First-principles data

formula, space group, system, method, remark, result, experimental value
NbTaC2, "P-6m2, No. 187", -, r²SCAN, -, volume 13.2 Å³/atom, -
Mg4CaBaAs4, "P2/m, No. 10", -, rSCAN, -, volume 25.2 Å³/atom, -
AlInSe3, "C2/m, No. 12", +4.5% uniaxial strain parallel to [100], GGA-PBEsol, -, calculated electronic band gap 0.00 eV, -
Fe3MnSiO7, P63, -, PBE+U, -, E_form -2.05 eV/atom, -
Ga2PAs, "Pmn21, No. 31", -, r²SCAN, -, "isotropic shear modulus μ (Hill approximation) 52.72 GPa; VRH Young's modulus 129.7 GPa; Poisson's ratio ν_H in the Hill approximation 0.230; hardness (Vickers, empirical estimate) 7.961 GPa; polycrystalline longitudinal elastic wave velocity v_l 5.625 km/s", -
Ta2ScLuO8, "Cm, No. 8", "-3% strain along the [100] axis, no transverse cell relaxation", r²SCAN, -, uniaxial stress (tension positive) -8.313 GPa, -
TiZrHf2S8, "P-42m, No. 111", -, DFT-LDA, without LO-TO splitting, highest phonon wavenumber at q = 0 (without LO–TO splitting) 391 cm-1, -
AlGa4Sb5, "I-4, No. 82", -, HSE06@PBE, -, calculated electronic band gap 0.99 eV, "Al0.2Ga0.8Sb (alloy, F-43m): band gap 0.94 eV (300 K, cast ingot, p-type 8.6e17 to 2.8e18 cm-3, optical)"
YMn6Sn6 (Y166), "P6/mmm, No. 191", "+2.4% strain along the [0001] axis, no transverse cell relaxation", GGA-PBE, -, DOS within ~0.4 eV of E_F 0.612 states/eV per atom; spin polarisation of the electronic states near the Fermi level -18.78 %; maximum spin magnetic moment on a single atom 2.432 μ_B; ΔE vs. the undeformed cell 6.733 meV per atom; uniaxial stress (tension positive) 4.830 GPa, "unstrained YMn6Sn6 (P6/mmm): ordered moment 2.26 μB (single crystal, for Mn, 3 K, saturation magnetization per Mn)"
K4ZnP2, R-3m, -, HSE06@PBE, -, calculated E_g^dir 1.764 eV, -
Au2HgInSn, P-6m2, -, PBE+D3(BJ), -, volume 23.3 Å³/atom, -
tetrataenite (FeNi), -, (110)-plane biaxial strain: +3%, GGA-PBEsol, -, calculated electronic band gap 0.00 eV, -
PtZrSi, "F-43m, No. 216", fixed TiPtSi cell, GW (G₀W₀@PBE), -, calculated E_g^dir 2.515 eV, -
TiTaNb2Rh4, Amm2, -, GGA-PBEsol, -, volume 15.2 Å³/atom, -
CoGe2 (cobalt digermanide), "P-3m1, No. 164", -, GGA-PBE, -, volume 14.8 Å³/atom, -
Zn3TeO6 (trizinc tellurate), "R3, No. 146", -, r²SCAN, -, harmonic mean of the directional hole effective masses 1.907 m₀, -
SrBiCuO3, Cmcm, -, GGA-PBE, -, D_calc 7.282 g/cm³; mean NN distance 2.224 Å; lattice parameter a 3.483 Å; length of lattice vector b 11.66 Å; length of lattice vector c 9.168 Å; d_avg (O site to first-shell neighbours) 2.117 Å, -
BiScSe2Te, -, nanosheet, HSE, -, calculated electronic band gap 2.06 eV, -
Ge2SbGaTe5, "P3m1, No. 156", +1% biaxial (0001) strain at constant perpendicular cell length, DFT-LDA, doubtful, DOS within ~0.2 eV of E_F 0.255 states/eV per atom, -
ReCr3Si4, "R3, No. 146", -, MACE-MPA-0 (machine-learned potential), -, elastic stiffness coefficient c44 129.9 GPa, -
ilmenite-type magnesium metastannate, -, -, HSE03, -, calculated E_g^dir 4.543 eV, -
Cs4ClBr3, "Cmmm, No. 65", -, GGA-PBE, -, electron effective mass 0.33 m₀, -
Mg2GeTiO6, "Cc, No. 9", -, SevenNet-l3i5+D3(BJ) (machine-learned potential), -, E_form -2.55 eV/atom, -
SnPBr, P3m1, at 1 GPa, r²SCAN+rVV10, -, relative volume variation -3.509 %, -
In4SiO8, "C2/m, No. 12", external pressure of 3 GPa, MACE-MPA-0 (machine-learned potential), -, volume 13.1 Å³/atom, -
In2NP, "P-4m2, No. 115", -, GGA-PBEsol, -, isotropic shear modulus μ (Hill approximation) 35.76 GPa; VRH Young's modulus 94.90 GPa; elastic stiffness coefficient c11 153.2 GPa; elastic stiffness coefficient c12 49.30 GPa; elastic stiffness coefficient c13 74.77 GPa; elastic stiffness coefficient c33 118.4 GPa, -
ZnMgO2, "P3m1, No. 156", -, rigid-ion Morse (force field), -, isotropic shear modulus μ (Hill approximation) 34.33 GPa; VRH Young's modulus 94.85 GPa; energy per atom referenced to the Cm structure 0.61 meV per atom, -
PtSe2 (platinum(IV) selenide), -, nanosheet, LAK, -, electron affinity 4.36 eV, -
FePt (iron platinum), "Pm-3m, No. 221", -, r²SCAN, not the ground state, magnetization M 1.80 Bohr magnetons per atom, FePt (P4/mmm): saturation moment per atom 1.7 μB (magnetization)
LiKO, "F-43m, No. 216", -, r²SCAN, -, volume 16.3 Å³/atom, -
Sc2InGaO6, P-3m1, +1.6% biaxial strain in the (0001) plane, rev-vdW-DF2, -, harmonic mean of the directional hole effective masses 0.644 m₀, -
RuCuGa4, Pmmm, +0.75% biaxial strain in the (001) plane, DFT-LDA, -, DOS within ~0.2 eV of E_F 0.356 states/eV per atom; ΔE vs. the undeformed cell 0.884 meV per atom; average in-plane stress (tensile positive) 1.358 GPa, -